First-principles data

DFT-r2SCAN predicts that monoclinic Ag₂O₂Pb (C2/c, no. 15) has a mean atomic volume of 17.7 A^3/atom. When it is measured, the volume is 17.30 Å³/atom (diffraction).
DFT-PBEsol predicts that orthorhombic GeNiPtSi (Pmc2₁, no. 26) has a lowest zone-centre optic mode frequency (negative when imaginary) of 91.46 cm⁻¹, an electron-phonon coupling parameter of 0.246 and a conduction-electron mean free path at 300 K of 10.96 nm.
DFT-PBEsol predicts that Ba2Ir (P63mc) has a DOS within ~0.2 eV of E_F of 0.657 states/eV per atom, a VRH shear modulus G of 5.96 GPa, a Young's modulus E in the Hill approximation of 15.39 GPa, a c11 of 36.46 GPa, a c12 of 14.66 GPa and a c13 of 7.54 GPa.
MACE-MPA-0 (machine-learned potential) predicts that orthorhombic CdHfO₃ (Cmcm, no. 63) (keeping the CaHfO₃ lattice) has a lowest zone-centre optic mode frequency (negative when imaginary) of 44.99 cm⁻¹.
r²SCAN+D3(BJ) gives tetragonal Ca₆Cd₃Ga₂Mg (I4mm, no. 107) a mean atomic volume of 26.3 A^3/atom.
SOGGA11 predicts that wurtzite BP (P6₃mc, no. 186) ([0001] axis strained uniaxially by -3.6%) has an energy relative to the unstrained structure of 23.36 meV/atom and a uniaxial tensile stress (negative in compression) of -18.50 GPa.
DFT (LDA) gives tetragonal GeHfO₄ (I4₁/amd, no. 141) (remark: doubtful: it includes the strain energy of another functional's geometry) a ΔH_f of -2.92 eV/atom.
DFT-PBEsol gives Ba2ZrTiO6 (Fm-3m) (-1.5% uniaxial strain along [111]) a static dielectric constant κ of 101.3.
PET-OMAD-S (machine-learned potential) gives tetragonal HfMo₃Nb₂ (P4/mmm, no. 123) a lowest zone-centre optic mode frequency (negative when imaginary) of 60.19 cm⁻¹.
DFT-PBEsol gives Ga2AlPAs2 (P3m1) a mean atomic volume of 21.9 A^3/atom.
DFT-HSE06 predicts that tetragonal ordered Rb₁.₅K₀.₅Se (P4̄m2, no. 115) has a crystal density of 2.963 g/cm3, a mean nearest-neighbour (NN) spacing of 3.447 Å, an a-axis length of 5.643 Å, a c-axis length of 7.980 Å and a ⟨d⟩ from the Se site to its 8 NNs of 3.456 Å.
PBEsol+DMFT predicts that cubic Co₃NPt (Pm3̄m, no. 221) (+2% biaxial strain parallel to (001), zero out-of-plane strain) has a largest local d moment surviving at long times in the paramagnet of 1.033 Bohr magnetons, a maximum instantaneous local moment of a d shell of 1.697 Bohr magnetons and a ratio of the quasiparticle effective mass to the band mass of 2.733.
DFT-r2SCAN predicts that trigonal Pd₂Pt (P3̄m1, no. 164) (+3% biaxial strain parallel to (0001), zero out-of-plane strain) (remark: without LO-TO splitting) has a highest optical phonon frequency at Γ of 174 cm⁻¹.
DFT-PBEsol gives trigonal CNSb₂Ti₄ (P3̄m1, no. 164) (remark: without LO-TO splitting) a highest optical phonon frequency at Γ of 608 cm⁻¹.
r²SCANh predicts that monoclinic ordered Rb₁.₂₅Na₀.₇₅S (Pm, no. 6) has a theoretical minimum direct band gap of 2.819 eV.
DFT-PBEsol gives tetragonal Au₂BaGaGe (I4̄m2, no. 119) ((110) biaxial strain, ε = -0.75%) a mean atomic volume of 22.3 A^3/atom.
DFT-HSE06 gives rhombohedral AsCa₂Ni₃ (R3̄m, no. 166) a DOS within ~0.2 eV of E_F of 0.468 states/eV per atom.
B1WC predicts that trigonal ordered Mg₀.₅Zn₀.₅Se (P3m1, no. 156) ([0001] axis strained uniaxially by -3%) has a theoretical minimum direct band gap of 2.513 eV.
PBEsol+SOC gives tetragonal CFeMgNi₂ (P4/mmm, no. 123) ([100] axis strained uniaxially by -1%) a magnetic moment per atom of 0.02 μB per atom.
DFT-r2SCAN predicts that tetragonal Hf₂Sb₃Sn (P4̄m2, no. 115) (remark: without LO-TO splitting) has a highest optical phonon frequency at Γ of 197 cm⁻¹.
PBE0 predicts that monoclinic BF₂ (P2₁/c, no. 14) (under an applied pressure of 1 GPa) has a theoretical band gap E_g of 7.57 eV.
DFT-r2SCAN predicts that tetragonal CdLiRbSe₂ (I4̄m2, no. 119) has a mean atomic volume of 27.1 A^3/atom.
MACE-MPA-0 (machine-learned potential) predicts that trigonal Ba₃S₉SrTa₂ (P3̄m1, no. 164) has a lowest zone-centre optic mode frequency (negative when imaginary) of -88.25 cm⁻¹.
DFT (LDA) predicts that CrSi2 (Fddd) (+3% biaxial strain in the (001) plane, other dimensions held) has a theoretical band gap E_g of 0.00 eV. When unstrained CrSi2 (P6222) is measured, the band gap is 0.3 eV (300 K).